DFT results

With r2SCAN, we obtain for tetragonal WO3 (space group P4/ncc) (+2.4% biaxial strain in the (001) plane) a lattice constant a of 5.346 Å, a lattice constant c of 7.877 Å, a density of 6.841 g/cm³, a mean distance to the nearest neighbour of 1.825 Å, a shortest distance from W to its first shell of neighbours of 1.744 Å and a longest distance from W to its first shell of neighbours of 1.906 Å. In the lab, unstrained WO3 (P21/c) shows a density of 7.16 g/cm³. In the lab, unstrained WO3 (P4/ncc) shows a = 5.288, c = 7.863 Å (diffraction).